SnSi11 (space group No. 8), under 6 GPa by hybrid DFT (HSE06) (remark: doubtful: the step to a band edge, which was taken from another method's bands, may not hold here) => theoretical smallest direct gap 0.497 eV
cubic LaTiO3 (space group Pm-3m) by DFT-PBE => volume 12.4 Å³/atom; vs experiment: volume 12.05 Å³/atom (diffraction)
MoTaGeSi3 (space group No. 38), under biaxial strain of +1.5% in the (001) plane by DFT-PBEsol => longest distance from Mo to its first shell of neighbours 2.690 Å, strain normal to the (001) plane -0.593 %
chromium(III) chloride, 2D form by SCAN => largest spin moment on one atom 2.890 μB
molybdenum by PBE+rVV10L => density of states within about 0.2 eV of the Fermi level 0.628 states/eV per atom, mean Fermi velocity 7.877 10⁵ m/s
Ca2SbTaO6 (space group No. 87) by MACE-MPA-0 (machine-learned potential) => lowest optical phonon at the zone centre (negative if imaginary) -183.1 cm⁻¹
In3AlP4 (space group P-4m2) by DFT-PBEsol => bulk modulus 71 GPa
RhNb (space group No. 123) by DFT-PBEsol => resistivity times mean free path, ρλ (in the basal plane) 5.876 10⁻¹⁶ Ω m², resistivity times mean free path, ρλ (along c) 5.679 10⁻¹⁶ Ω m²
Sn4S2SeTe (space group No. 6) by rev-vdW-DF2 => volume 27.6 Å³/atom
ordered AlP0.25Sb0.75 (space group No. 25), under biaxial strain of +2% in the (001) plane by PBE+D3 => volume 27.7 Å³/atom
PtTaS4 (space group No. 10) by PBE+D3(BJ) => formation energy -0.68 eV/atom
FeRuTi2O6 (space group No. 146) by RPBE => density of states within about 0.2 eV of the Fermi level 0.379 states/eV per atom, spin polarisation near the Fermi level -98.56 %, largest spin moment on one atom 3.554 μB
Mo4ZrHfN6 (space group No. 149), under biaxial strain of +1% in the (0001) plane by DFT (r2SCAN) => volume 10.8 Å³/atom
MnCs3Br5 (space group No. 140) by DFT-PBEsol => largest spin moment on one atom 4.180 μB
ordered AlAs0.25Sb0.75 (space group No. 160), under biaxial strain of +2% in the (0001) plane by DFT-PBE (remark: doubtful: the gap is so narrow that the bands may be inverted) => mean electron effective mass 0.08 m_e
cadmium selenate (space group No. 63), +2.25% uniaxial deformation along [100] by PBE+D3(BJ) => theoretical smallest direct gap 1.893 eV
AlGaIn4N6 (space group No. 8) by DFT-PBEsol => theoretical band gap 0.61 eV
K2CuGaF6 (space group Fm-3m), at 3 GPa by PBE+D3(BJ) => volume 13.7 Å³/atom
Ti5ZrN6 (space group No. 12), +1.5% uniaxial deformation along [100] by DFT-PBEsol => longest distance from N to its first shell of neighbours 2.208 Å, mean transverse strain -0.374 %
Ga4Pb (space group No. 125) by AM05 => formation energy 0.07 eV/atom
CuPt-ordered In0.5Ga0.5Sb (space group No. 160) by LDA (VWN) (remark: doubtful: it includes the strain energy of another functional's geometry) => energy relative to the P3m1 structure -2.08 meV/atom
ordered Sn1.5Si1.5C (space group No. 156) by DFT (LDA) => volume 17.1 Å³/atom
GaSBr, 2D form by hybrid DFT (HSE06) => theoretical band gap 2.42 eV
ordered Cd0.5Zn0.5O (space group No. 156), same cell size and shape as MgZnO2 by DFT-PBE (remark: doubtful: the gap is so narrow that the bands may be crossed or inverted) => theoretical smallest direct gap 0.042 eV
PbInTi6 (space group No. 187), under biaxial strain of -1% in the (11-20) plane by DFT (LDA) => volume 16.9 Å³/atom
ordered Zr0.75Ti0.25N (space group No. 221) by SCAN => density of states within about 0.2 eV of the Fermi level 0.375 states/eV per atom
Al9NiCa (space group No. 194) by DFT-PBE => lattice constant a 7.564 Å, lattice constant c 7.945 Å; vs experiment: a = 7.6, c = 7.946 Å (diffraction)
strontium zirconate (space group No. 194) by rigid-ion Morse (force field) => volume 15.2 Å³/atom; vs experiment: SrZrO3 (Pnma): volume 13.79 Å³/atom (diffraction)
Al3InSb2As2 (space group No. 38), same cell size and shape as GaAl3Sb2As2 by PBE0 => theoretical band gap 1.76 eV
CsCl-type AlSc, under biaxial strain of -2.4% in the (001) plane by DFT-PBEsol (remark: doubtful: differences from other cells or methods may come from unequal k-meshes, smearings or other settings) => lowest optical phonon at the zone centre (negative if imaginary) 291.5 cm⁻¹
ordered Ge0.25Si0.75O2 (space group No. 71), under 4 GPa by rigid-ion Morse (force field) => lowest optical phonon at the zone centre (negative if imaginary) 218.3 cm⁻¹
PbSiH8 (space group No. 38) by DFT-PBEsol => density 4.373 g/cm³, mean distance to the nearest neighbour 1.101 Å, lattice constant a 4.355 Å, lattice constant b 4.078 Å, lattice constant c 10.40 Å, mean distance from the Si site to its first shell of neighbours 2.222 Å